{"compound": "RuVCoGa", "space_group": "F-43m", "method": "HSE06", "net magnetic moment μ [Bohr magnetons per atom]": 0.25, "lab value": "RuVCoGa (alloy, Pm-3m): saturation moment per atom = 0.21 μB (5 K, VSM magnetisation isotherm up to 40 kOe)"}
{"compound": "CoPd5", "space_group": "R32", "system": "-3% biaxial strain in the (0001) plane, other dimensions held", "method": "TASK", "N(E) within ~0.2 eV of E_F [states/eV per atom]": 0.906, "spin polarization around the Fermi energy [%]": -70.94, "maximum local spin moment [Bohr magnetons]": 2.353}
{"compound": "tetragonal Co4Fe2PtNi3", "space_group": "P4mm", "method": "r2SCAN", "net magnetic moment μ [Bohr magnetons per atom]": 1.58}
{"compound": "orthorhombic BiNiO3", "method": "PET-OMat-S (machine-learned potential)", "volume per atom [Å³ per atom]": 12.0}
{"compound": "tetragonal Zr2Ta5", "space_group": "I4/mmm", "system": "in the Ti2Ta5 lattice", "method": "r2SCAN", "average distance from each atom to its closest neighbor [angstrom]": 2.818, "average Zr-site bond length (14 nearest neighbors) [angstrom]": 3.110}
{"compound": "CsBrF6", "space_group": "R-3m", "method": "r2SCAN", "incompressibility [GPa]": 17}
{"compound": "monoclinic In4SiO8", "space_group": "C2/m", "system": "at 4 GPa", "method": "HSE06", "computed energy band gap [eV]": 2.93}
{"compound": "Ba2Ge2AsP3", "space_group": "C2", "system": "-0.8% uniaxial strain along [001]", "method": "PET-OMat-S (machine-learned potential)", "elastic strain energy [meV/atom]": 0.383, "σ (uniaxial, tension positive) [GPa]": -0.558}
{"compound": "tetragonal NbIrGe", "space_group": "P-42m", "method": "PBEsol", "remark": "without LO-TO splitting", "maximum zone-center phonon frequency (no LO-TO splitting) [cm-1]": 287}
{"compound": "rhombohedral CsTmS2", "space_group": "R-3m", "system": "+2% equibiaxial strain in (0001)", "method": "PBEsol", "remark": "doubtful: the reference from which the result counts may be unsound", "elastic strain energy [meV/atom]": -3.488}
{"compound": "orthorhombic URuB4", "space_group": "Cmmm", "system": "ε_[001] = +3%, uniaxial", "method": "r2SCAN", "maximum distance from U to its first-shell neighbors [angstrom]": 3.106, "average transverse strain [%]": -0.661}
{"compound": "tetragonal ScAgSe2", "space_group": "P-42_1m", "method": "HSE06", "computed energy band gap [eV]": 1.47}
{"compound": "TiSe5", "space_group": "Cmcm", "system": "+1.2% biaxial strain in the (010) plane", "method": "HSEsol", "computed energy band gap [eV]": 0.00}
{"compound": "rhombohedral Li2CaAg2P2", "space_group": "R-3m", "system": "-2.4% equibiaxial strain in (10-10)", "method": "r2SCAN", "c [angstrom]": 22.19, "crystal density [g/cm3]": 4.661, "average distance from each atom to its closest neighbor [angstrom]": 2.573, "shortest bond length from Li to its first coordination sphere [angstrom]": 2.494, "maximum distance from Li to its first-shell neighbors [angstrom]": 3.352, "relative change in the (10-10) interplanar spacing [%]": 1.602}
{"compound": "orthorhombic Zr2Ru3CoSi2Ge", "space_group": "Amm2", "method": "HSEsol", "N(E) within ~0.2 eV of E_F [states/eV per atom]": 0.344}
{"compound": "trigonal CaPb2Te3", "space_group": "P-3m1", "method": "PET-OMAD-S (machine-learned potential)", "remark": "without LO-TO splitting", "maximum zone-center phonon frequency (no LO-TO splitting) [cm-1]": 176}